Calculated properties

We ran DFT-PBEsol on Zr3Cu2Au2Pb2 [#38] and found that its average volume per atom is 19.0 A^3/atom.
In the lab, NaCl (Fm-3m) shows an electron affinity of 0.5 eV. We ran PBE+D3 on a (110)-oriented rock-salt NaCl surface (4.0 Å slab) and found that its electron affinity (EA) is 2.06 eV.
We ran DFT-PBEsol on a (110)-oriented ordered Zr0.5Ti0.5N surface [#123] (11.1 Å slab) and found that its density of states N(E) averaged over approximately EF ± 0.2 eV is 0.398 states/eV per atom.
We ran DFT-PBEsol on Li3Au2F5 [#71] and found that its average volume per atom is 10.3 A^3/atom.
We ran EAM (force field) on the (010) surface of WMo2 [Fmmm] (6.7 Å film) and found that its surface energy per unit area is 2.31 J m⁻².
When Ir at the Ru position in marcasite-type RuAs2 [#58] (1 in every 8 substituted) is calculated with DFT-r2SCAN (remark: doubtful: the moment doesn't fit the electron count, so bands are partly filled on this k-mesh), the total spin moment ms of the cell is 0.556 Bohr magnetons and the maximum local spin moment is 0.123 Bohr magnetons.
We ran DFT-PBEsol on Li2PdAl [F-43m] and found that its density of states N(E) averaged over approximately EF ± 0.4 eV is 0.386 states/eV per atom.
We ran DFT-PBEsol on Ti2CuAl [#47] and found that its density of states N(E) averaged over approximately EF ± 0.2 eV is 0.963 states/eV per atom and its ⟨vF⟩ is 3.159 10⁵ m/s.
When the (110) surface of WGeSi [P4/mmm] (6.9 Å film) is calculated with DFT-PBEsol (remark: doubtful), the density of states N(E) averaged over approximately EF ± 0.2 eV is 0.665 states/eV per atom.
We ran rev-vdW-DF2 on a neutral N vacancy in BN [Fmm2] (24-atom cell) (remark: doubtful: the moment doesn't fit the electron count, so bands are partly filled on this k-mesh) and found that its total spin moment ms of the cell is 0.721 Bohr magnetons and its maximum local spin moment is 0.069 Bohr magnetons.
We ran DFT-PBE on SnSi5 [#156] and found that its average volume per atom is 22.8 A^3/atom.
We ran r2SCAN+D3(BJ) on an atomically thin sheet of ordered Sb2S1.5Se1.5 [#10] (1 monolayer) and found that its electron affinity (EA) is 4.91 eV.
Experimentally, TiO2 (anatase, I41/amd) has a band gap of 3.2 eV. We ran DFT-HSE06 on TiO2 [#62] and found that its calculated bandgap is 4.48 eV.
When the (10-10) surface of alpha-Ta2C [P-3m1] (5.4 Å film) is calculated with rev-vdW-DF2 (remark: doubtful: it includes the strain energy of another functional's geometry), the surface energy per unit area is 3.92 J m⁻².
When Te substituting for Se in Rb5CuSe3 [P31m] (1 in 9) is calculated with PBE+D3(BJ) (remark: doubtful: it includes the strain energy of another functional's geometry), the energy of substitution is 0.43 eV.
We ran optB88-vdW on the (010) surface of MgZn2S3 [Cm] (17.2 Å film) and found that its calculated bandgap is 2.53 eV.